Simulation summary

Fe₂EuAs₂ (space group I4/mmm) by GGA-PBEsol -> lattice parameter a 3.931 Å, lattice parameter c 10.36 Å; vs measured: a = 3.898, c = 12.085 Å (tetragonal ThCr2Si2-type, 300 K, X-ray diffraction)
GeSiN2O (space group Cc) by GGA-PBEsol -> lattice parameter a 9.145 Å, b-axis length 5.648 Å, lattice parameter c 4.992 Å, density 3.728 g/cm3, mean NN distance 1.699 Å, angle between the a and c axes of the conventional cell 90.73 deg